Computed values

Within GFN1-xTB (tight binding), Si4CGe3 (space group Amm2) (ε = +1.6% along [010], all other strain components zero) is found to have a near-Fermi-level density of states (DOS, window half-width ≈ 0.2 eV) of 0.153 states/eV per atom, a strain-induced change in total energy of 2.417 meV per atom and a uniaxial stress (+ tensile, − compressive) of 2.476 GPa.
Experimentally, GaS (P63/mmc) has a volume of 21.57 Å³/atom (diffraction). gallium(II) sulfide (space group P63mc) was studied in r2SCAN+rVV10, where its average volume per atom equals 21.6 Å^3/atom.
TiPtSi (space group Pnma) ((100)-plane biaxial strain: -1.2%) was studied in DFT-PBE, where its strain-induced change in total energy equals 4.812 meV per atom and its mean in-plane stress σ∥ (positive = tensile) equals -4.223 GPa.
Within DFT-PBE, alpha-gold monoselenide (space group C2/m) (C2/m (form 2) before relaxation) is found to have a near-Fermi-level density of states (DOS, window half-width ≈ 0.2 eV) of 0.170 states/eV per atom.
Within DFT-PBEsol, potassium tetrafluorochlorate (space group I4/mcm) is found to have an ε(0) of 6.6.
Within DFT (LDA), CoCu (space group P-6m2) (+1% [11-20] uniaxial strain) is found to have an average volume per atom of 10.7 Å^3/atom.
Sc2ZnPb (space group P4/mmm) was studied in PET-OMat-S (machine-learned potential), where its shear modulus (VRH average) equals 19.47 GPa, its E_VRH equals 53.17 GPa, its elastic stiffness c11 equals 76.63 GPa, its elastic stiffness c12 equals 64.24 GPa, its elastic stiffness c13 equals 59.36 GPa and its elastic stiffness c33 equals 73.38 GPa.
MgCuO2 (space group P3m1) was studied in CHGNet 0.3.0 (machine-learned potential), where its shear modulus (VRH average) equals 18.16 GPa, its E_VRH equals 51.38 GPa, its elastic stiffness c11 equals 147.1 GPa, its elastic stiffness c12 equals 108.7 GPa, its elastic stiffness c13 equals 88.14 GPa and its elastic stiffness c33 equals 95.72 GPa.
Within DFT-PBE, Ba2MnVO6 (space group Pmm2) (remark: doubtful: it includes the strain energy of another functional's geometry) is found to have a formation energy per atom of -2.56 eV atom⁻¹.
In experiments on Ba3ZrRu2O9 (P63/mmc), the volume is 13.76 Å³/atom (diffraction). Ba3ZrRu2O9 (space group P-3m1) was studied in MACE-MPA-0 (machine-learned potential), where its average volume per atom equals 14.0 Å^3/atom.
Within MACE-MPA-0 (machine-learned potential), Ti6MgAlC2 (space group P4/mmm) is found to have a shear modulus (VRH average) of 77.26 GPa, an E_VRH of 194.0 GPa, an elastic stiffness c11 of 239.1 GPa, an elastic stiffness c12 of 79.36 GPa, an elastic stiffness c13 of 78.51 GPa and an elastic stiffness c33 of 239.3 GPa.
Within DFT-PBE, Bi2ScAlO6 (space group P4/mmm) is found to have an average volume per atom of 12.1 Å^3/atom.
PbSrZr2O6 (space group Cmmm) was studied in WC, where its electron band mass equals 0.60 mₑ.
SnSiS2Se2 (space group P2/m) was studied in DFT (LDA) (remark: doubtful: it includes the strain energy of another functional's geometry), where its formation energy per atom equals -0.44 eV atom⁻¹.
FeIr2Ni (space group P4/mmm) was studied in LAK, where its near-Fermi-level density of states (DOS, window half-width ≈ 0.2 eV) equals 0.896 states/eV per atom, its ⟨vF⟩ equals 3.554 10⁵ m/s, its spin polarization P close to the Fermi level equals -0.69 % and its maximum atom-resolved spin moment equals 3.327 μ_B.
Ge3Si3N8 (space group R-3m) was studied in DFT-PBE, where its electron band mass equals 0.35 mₑ.
When unstrained Li9Ge4 (Cmcm) is measured, the volume is 16.61 Å³/atom (diffraction). Within PET-MAD-S 1.6 (machine-learned potential), Li9Ge4 (space group P63/mmc) (+2.4% [0001] uniaxial strain) is found to have an average volume per atom of 15.9 Å^3/atom.
SnGeO4 (space group I-4m2) (ε = +2.4% along [001], all other strain components zero) was studied in GW (G₀W₀@PBE), where its calculated Eg (direct) equals 2.650 eV.
Within GW (G₀W₀@LDA), InAlSb2 (space group P-4m2) (+1% [100] uniaxial strain) is found to have a calculated E_gap of 0.91 eV.
Within PET-OMat-S (machine-learned potential), Eu2CoAg (space group P4/mmm) is found to have a min. optical phonon freq. at Γ (imag. as negative) of 55.09 cm⁻¹.
In experiments on Al2O3 (R-3c), the volume is 8.49 Å³/atom (298 K, diffraction). α-alumina (space group R-3c) was studied in PET-MAD-S 1.6 (machine-learned potential), where its average volume per atom equals 8.5 Å^3/atom.
Within DFT-PBE, ScCrGe (space group Pnma) is found to have a maximum atom-resolved spin moment of 1.960 μ_B.
Within DFT-PBE, TaWSi4 (space group C2/m) (+2.4% biaxial strain in the (010) plane) is found to have a d_max from Si to its first coordination shell of 2.746 Å and a strain along the (010) plane normal of -1.961 %.
Within GFN1-xTB (tight binding), Ti6CN5 (space group P2/m) (+1.5% [010] uniaxial strain) is found to have an average volume per atom of 9.4 Å^3/atom.
Hf3ZrN4 (space group C2/m) was studied in DFT-PBEsol, where its shortest bond length from Hf to its first coordination sphere equals 2.226 Å and its d_max from Hf to its first coordination shell equals 2.250 Å.
Pb3ZrSn2O9 (space group P-3m1) was studied in DFT-PBE, where its mass density equals 8.482 g/cm3, its mean NN distance equals 2.217 Å, its lattice parameter a equals 5.865 Å, its unit cell dimension c equals 7.190 Å and its ⟨d⟩ from the Sn site to its 6 NNs equals 2.070 Å.
beta-Si3N4 (space group P63/m) (+1.2% uniaxial strain along [1-100]) was studied in DFT-PBEsol, where its mh* (harmonic average over directions) equals 0.989 mₑ, its strain-induced change in total energy equals 1.469 meV per atom and its uniaxial stress (+ tensile, − compressive) equals 3.727 GPa.
In the lab, unstrained NbN (P-6m2) shows a = 2.94, c = 2.79 Å (diffraction). In the lab, unstrained NbN (δ, cubic, B1 (rock-salt), Fm-3m) shows a density of 8.2 g/cm³ (directly measured density). Within DFT-PBEsol, WC-type niobium nitride (+2% [1-100] uniaxial strain) is found to have a lattice parameter a of 2.974 Å, a unit cell dimension c of 2.848 Å, a mass density of 8.248 g/cm3, a mean NN distance of 2.216 Å, a shortest bond length from N to its first coordination sphere of 2.216 Å and a d_max from N to its first coordination shell of 2.234 Å.
Ga5InN6 (space group P-3m1) was studied in DFT (LDA), where its average volume per atom equals 9.7 Å^3/atom.
NbTaMo2 (space group Fm-3m) was studied in DFT-PBE, where its formation energy per atom equals -0.15 eV atom⁻¹.
Within PBE+D3(BJ), In3GaTeSe3 (space group P3m1) (-1% [0001] uniaxial strain) is found to have a lattice parameter a of 4.051 Å, a unit cell dimension c of 16.57 Å, a mass density of 5.491 g/cm3, a mean NN distance of 2.653 Å, a shortest bond length from Ga to its first coordination sphere of 2.616 Å and a d_max from Ga to its first coordination shell of 2.672 Å.
LiPF4 (space group P-43m) was studied in DFT-PBEsol (remark: doubtful), where its electron band mass equals 1.97 mₑ.